With PET-OMat-S (machine-learned potential), we obtain for monoclinic Au3Al2GaSe6 in Cm an enthalpy of formation of -0.34 eV atom⁻¹.
Calculations on monoclinic Ga2Al2N3As in Pm with LDA yield a DOS within ~0.2 eV of EF of 0.046 states/eV per atom.
With PBEsol, we obtain for cubic K3MoBr6 in Fm-3m an enthalpy of formation of -1.33 eV atom⁻¹.
With PBEsol, we obtain for monoclinic GeSi2O6 in C2 (ε_biax = -0.5% in the (001) plane) a calculated minimum direct energy gap of 4.852 eV.
Calculations on orthorhombic LaCoO2Se in Pmm2 with PBE yield a volumetric mass density of 6.327 g/cm3, a mean nearest-neighbor separation of 2.108 angstrom, an a-axis length of 3.476 angstrom, a unit-cell parameter b of 3.719 angstrom, a cell parameter along the c axis of 6.270 angstrom and an average of the 2 shortest interatomic distances from the Se site of 2.301 angstrom.
Calculations on monoclinic ordered Al0.5Ga1.5O3 in Cm (ε_biax = +1.5% in the (001) plane) with PET-MAD-S 1.6+D3(BJ) (machine-learned potential) yield an average volume per atom of 10.3 A^3/atom.
Calculations on Ta4NbC5 in I4/mmm (at 4 GPa) with PBE yield a calculated E_gap of 0.00 eV.
Calculations on trigonal Ge2Si9C in P3m1 with PBEsol yield an average volume per atom of 19.0 A^3/atom.
Calculations on monoclinic ordered MoS0.5Se1.5 in P2/m ([010]–[001] shear strain: +1.5%) with HSE06@PBE yield a calculated E_gap of 1.24 eV.
Calculations on Pd3Nb2Se8 in Pbam (-1% biaxial strain in the (001) plane) with r2SCAN yield an average volume per atom of 23.0 A^3/atom.
Calculations on Cu2Sb2Se5 in P-3m1 with PBE+D3(BJ) yield a volumetric mass density of 6.639 g/cm3, a mean nearest-neighbor separation of 2.666 angstrom, an a-axis length of 3.830 angstrom, a cell parameter along the c axis of 15.07 angstrom and a mean distance between the Se site and its first-shell neighbors of 2.650 angstrom.
Calculations on tetragonal Nb3Ti2N5 in I4/mmm with PET-OMat-S (machine-learned potential) (remark: without LO-TO splitting) yield a highest-frequency Γ mode without LO–TO splitting of 557 cm⁻¹.
Calculations on Pb2Al in I4/mmm with PET-OMat-S (machine-learned potential) yield an incompressibility of 32 GPa.
Calculations on ZnHgSSe in Pmm2 (+1.5% biaxial strain in the (001) plane) with MACE-MPA-0 (machine-learned potential) yield an energy relative to the unstrained structure of 1.728 meV atom⁻¹ and an average of the two in-plane principal stresses (tension taken as positive) of 0.733 GPa.
Calculations on rutile-type SiO2 (uniaxial strain ε = -3% along [100]) with PBEsol yield a calculated minimum direct energy gap of 5.524 eV. When unstrained SiO2 (P42/mnm) is measured, the optical gap is 8.75 eV (single crystal, 290 K, optical absorption threshold).
With revTPSS, we obtain for L12 Ni3Fe in Pm-3m a DOS within ~0.2 eV of EF of 0.694 states/eV per atom, an average vF of 3.216 10⁵ m/s, a spin polarization near the Fermi level of -57.39 % and a largest single-site spin moment (m_max) of 2.900 μB. When it is measured, the ordered moment is 2.75 μB (for Fe, neutron diffraction).